crystal  space group  method  result  measured
monoclinic Cs3Nb2AsSe11  Cc, monoclinic  optB86b-vdW  average volume per atom 31.0 A^3/atom  volume 31.08 Å³/atom (diffraction)
zircon TbVO4  -  SCAN  formation energy -3.33 eV/atom  -
monoclinic NaSbS2  -  LAK  calculated direct gap E_g^dir 1.47 eV  NaSbS2 (alloy, Fm-3m): smallest direct gap 2.0 eV (film, optical absorption)
orthorhombic GdScS3  Pnma, orthorhombic  r2SCAN+rVV10  unit-cell parameter a 7.047 Å; lattice parameter b 9.473 Å; unit cell dimension c 6.381 Å  a = 7.036, b = 9.457, c = 6.383 Å (diffraction, on the paper's own axes)